1. willemite-II Si3N4 (I-43d), -1% biaxial strain in the (001) plane: PW91 V/N 9.7 Å3/atom; vs measured: unstrained Si3N4 (P63/m): volume 10.40 Å³/atom (295 K, diffraction)
2. SrPbTi2O6 (Amm2): PBE m<sub>e</sub>* 0.83 m_e
3. Nb<sub>2</sub>TaTiN<sub>4</sub> (P4/mmm, #123), P = 1.5 GPa: optB86b-vdW N(E) within ~0.2 eV of E<sub>F</sub> 0.474 states/eV per atom
4. MoTaS<sub>2</sub>Se<sub>2</sub> (P-6m2, #187), biaxially strained by -3% in the (0001) plane: PBE+D3(BJ) strain along the (0001) plane normal 0.956 %
5. w-BN (P63mc): r2SCAN+D3(BJ)-ATM (remark: without LO-TO splitting) highest optical phonon frequency at Γ 1148 1/cm; vs measured: BN (hexagonal, AA' stacking, P63/mmc): highest zone-centre phonon 1367 cm⁻¹ (infrared spectroscopy)
6. AlGa<sub>2</sub>PAs<sub>2</sub> (Cm, #8), biaxially strained by +1% in the (001) plane: PBE calculated direct band gap 1.252 eV
7. MoSeTe (P-6m2, #187), biaxially strained by +2.4% in the (0001) plane: rev-vdW-DF2 total energy per atom referenced to zero strain 13.75 meV atom⁻¹, direction-averaged in-plane stress σ<sub>ip</sub> (positive for tension) 3.973 GPa
8. NbGe<sub>2</sub>Sb (R3m, #160): r2SCAN E<sub>form</sub> 0.13 eV atom⁻¹
9. Li2Sr6SbAsO12 (R-3), +0.8% biaxial strain in the (11-20) plane: PET-OMat-S (machine-learned potential) V/N 14.2 Å3/atom
10. Sr2ZnMoO6 (Fm-3m), -1% biaxial strain in the (110) plane: PBE theoretical density 5.639 g/cm^3, mean NN distance 2.110 angstrom, d<sub>min</sub>(O–first shell) 1.914 angstrom, distance from oxygen to the furthest atom in its first coordination sphere 2.085 angstrom, strain along the (110) plane normal 0.845 %
11. MnCo3 (Pm-3m), on the lattice of MnZn3: PBEsol (remark: without LO-TO splitting) highest optical phonon frequency at Γ 225 1/cm
12. ZB indium arsenide: PBEsol V/N 28.2 Å3/atom; vs measured: volume 27.79 Å³/atom (diffraction)
13. zinc-blende AlAs (F-43m), -0.5% biaxial strain in the (001) plane: HSE06@PBE calculated bandgap energy 2.10 eV; vs measured: unstrained AlAs (cubic, F-43m): band gap 2.16 eV (indirect)
14. ordered Sn<sub>0.5</sub>Si<sub>0.5</sub>O<sub>2</sub> (Cmmm, #65), ε<sub>biax</sub> = +1.6% in the (100) plane, all other strains zero: LDA calculated bandgap energy 2.04 eV
15. ordered Hg<sub>0.5</sub>Zn<sub>0.5</sub>S (R3m, #160), biaxially strained by +2% in the (0001) plane: HSE06@PBE calculated direct band gap 1.259 eV
16. ThGa2 (I41/amd): r2SCAN a 4.268 angstrom, lattice parameter c 14.61 angstrom, theoretical density 9.271 g/cm^3, mean NN distance 2.704 angstrom, d<sub>min</sub>(Th–first shell) 3.237 angstrom, distance from thorium to the furthest atom in its first coordination sphere 3.255 angstrom; vs measured: a = 4.243, c = 14.69 Å (ThSi2 type)
17. anti-NiAs-type niobium nitride: PBEsol lowest zone-center optical phonon frequency (negative if imaginary) 207.4 1/cm
18. Ge<sub>2</sub>Ga<sub>2</sub>Te<sub>5</sub> (P-3m1, #164), biaxially strained by +2% in the (0001) plane: LDA (remark: doubtful) N(E) within ~0.2 eV of E<sub>F</sub> 0.389 states/eV per atom, total energy per atom referenced to zero strain 5.317 meV atom⁻¹
19. orthorhombic tridymite (silica) (C222<sub>1</sub>, #20), biaxially strained by +2% in the (001) plane: PBE a 5.144 angstrom, length of lattice vector b 9.075 angstrom, lattice parameter c 8.403 angstrom, theoretical density 2.035 g/cm^3, mean NN distance 1.621 angstrom, d<sub>min</sub>(Si–first shell) 1.616 angstrom; vs measured: SiO2 (C2221): a = 5.034, b = 8.755, c = 8.212 Å (diffraction, on the paper's own axes); unstrained SiO2 (α-tridymite, C2221): density 2.26 g/cm³
20. HgNBr (P2<sub>1</sub>/c, #14), P = 4 GPa: AM05 calculated bandgap energy 0.42 eV
21. Sn<sub>2</sub>LaLiO<sub>6</sub> (I-42m, #121): r2SCAN (remark: doubtful: it includes the strain energy of another functional's geometry) E<sub>form</sub> -2.33 eV atom⁻¹
22. PbPd<sub>2</sub>Lu<sub>2</sub> (P4/mbm, #127): r2SCAN (remark: doubtful: it includes the strain energy of another functional's geometry) E<sub>form</sub> -0.87 eV atom⁻¹
23. In<sub>4</sub>Cu<sub>7</sub>Au (P-3m1, #164): SCAN (remark: doubtful: it includes the strain energy of another functional's geometry) E<sub>form</sub> 0.00 eV atom⁻¹
24. B2 lithium chloride: WC V/N 16.8 Å3/atom; vs measured: LiCl (Fm-3m): volume 17.00 Å³/atom (diffraction)